As measured, AgPO3 (P21/c) has a volume of 13.24 Å³/atom (293 K, diffraction).
Q: What does DFT (r2SCAN) give for monoclinic AgPO3 (silver metaphosphate) (#14)?
A: The volume is 13.2 Å³ per atom.